Computed values

r2SCAN predicts that Al$_{7}$Cu (Fm-3m, cubic) has a λ$_{ep}$ of 0.393 and an electron mean free path (EMFP) at 300 K of 14.80 nm.
HSE06 gives Mo$_{2}$NiRu$_{3}$ (P-6m2, hexagonal) (shear strain of +2.25% between the [11-20] and [1-100] directions) a density of states within about 0.2 eV of the Fermi energy of 0.597 states/eV per atom, a spin polarisation of the electronic states near the Fermi level of -0.30 % and a maximum local spin moment of 0.968 μB.
HSE06 predicts that CaGeZn (P6$_{3}$/mmc, hexagonal) has a lowest zone-center optical phonon frequency (negative if imaginary) of 62.10 1/cm.
r2SCAN predicts that CoSiTi$_{4}$ (I422, tetragonal) has a density of states within about 0.2 eV of the Fermi energy of 1.273 states/eV per atom, a polarization-averaged intraband plasma energy of 2.621 eV, a Drude plasma frequency for light polarized in the basal plane of 1.719 eV, a Drude plasma energy ħω_p along the c axis of 3.834 eV, a directionally averaged resistivity–mean free path product of 15.99 10⁻¹⁶ Ω m² and a product of resistivity and electron mean free path in the ab plane of 29.26 10⁻¹⁶ Ω m².
PBEsol predicts that MoRuTiV (F-43m, cubic) has a volume per atom of 14.0 Å^3/atom.
r2SCAN gives Al$_{4}$HfV$_{2}$ (I4/mmm, tetragonal) a volume per atom of 15.5 Å^3/atom.
PBEsol gives Y3LuCo4 (Cm) (at 2.5 GPa) a lowest zone-center optical phonon frequency (negative if imaginary) of 90.05 1/cm.
PBEsol gives Ag$_{2}$AlGaS$_{6}$Zn$_{2}$ (P1, triclinic) (remark: doubtful) a static dielectric constant ε$_{0}$ of 9.3.
Experimentally, SrAl (phase not stated) has a density of 2.782 g/cm³ (X-ray density). r2SCAN gives SrAl (I4/mmm) a density ρ of 3.119 g/cm3, an average distance from each atom to its closest neighbor of 3.099 angstrom, a cell length a of 7.359 angstrom, a lattice constant c of 9.014 angstrom and a mean first-shell distance ⟨R⟩ for the Sr site of 3.583 angstrom.
r2SCAN predicts that TiTa (P4/mmm) has a density of states within about 0.2 eV of the Fermi energy of 1.962 states/eV per atom and a ⟨v$_{F}$⟩ of 3.788 10⁵ m/s.
r2SCAN predicts that Y2Ni3P4 (P-4m2) has a calculated band gap of 0.00 eV.
B1WC gives CeOHI (R-3m) a calculated band gap of 1.60 eV.
vdW-DF3-opt1 gives Ga$_{2}$Se$_{2}$SrTe$_{2}$ (Cccm, orthorhombic) an electron effective mass m* of 0.31 m0.
PBEsol gives F$_{6}$K$_{2}$MgZn (Fm-3m, cubic) a Voigt–Reuss–Hill shear modulus of 40.46 GPa, a Young's modulus E in the Hill approximation of 103.0 GPa, an elastic constant C$_{11}$ of 133.2 GPa, an elastic constant C$_{12}$ of 46.84 GPa and an elastic constant C$_{44}$ of 38.75 GPa.
When InSb (F-43m) is measured, the volume is 33.98 Å³/atom (diffraction). MACE-MPA-0 (machine-learned potential) predicts that InSb (I4/m, tetragonal) has a volume per atom of 28.9 Å^3/atom.
PBEsol gives MgNa$_{2}$S$_{4}$Sn (I-4, tetragonal) (remark: doubtful: it relaxed to a cell whose proportions differ from the given one's by over 8%) an elastic constant C$_{33}$ of 20.22 GPa, an elastic constant C$_{44}$ of 14.81 GPa, a highest Γ-point phonon frequency of the simulation cell of 362.6 1/cm, a Poisson's ratio (Hill) of 0.363, a v$_{L}$ (polycrystal) of 3.662 km/s and a v$_{t}$ (polycrystal) of 1.697 km/s.
AM05 gives MnNi$_{5}$ (Cmmm, orthorhombic) a density of states within about 0.2 eV of the Fermi energy of 1.289 states/eV per atom, a spin polarisation of the electronic states near the Fermi level of -27.40 % and a maximum local spin moment of 2.998 μB.
PBEsol predicts that B$_{4}$YZr (P6/mmm, hexagonal) has an elastic constant C$_{33}$ of 393.4 GPa, an elastic constant C$_{44}$ of 213.1 GPa, a polarization-averaged intraband plasma energy of 5.229 eV, a Drude plasma frequency for light polarized in the basal plane of 5.441 eV, a Drude plasma energy ħω_p along the c axis of 4.777 eV and a directionally averaged resistivity–mean free path product of 12.66 10⁻¹⁶ Ω m².
HSE06 predicts that Al$_{5}$Ti (C2/m, monoclinic) has a density of states within about 0.2 eV of the Fermi energy of 0.472 states/eV per atom.
SCAN+rVV10 predicts that I$_{3}$RbV (P6$_{3}$/mmc, hexagonal) (remark: not the ground state) has a calculated band gap of 1.84 eV.
HSE12 gives ZrRh2Li (P4/mmm) a calculated band gap of 0.00 eV.
DD-RSH-CAM gives AgCuAl2Se4 (I-42m) a calculated min. direct gap of 2.074 eV.
HSE06 predicts that GeMo$_{2}$N (P6$_{3}$/mmc, hexagonal) has a density of states within about 0.2 eV of the Fermi energy of 0.761 states/eV per atom.
HSE06 predicts that HfSi$_{6}$TiV (Cm, monoclinic) has a volume per atom of 14.1 Å^3/atom.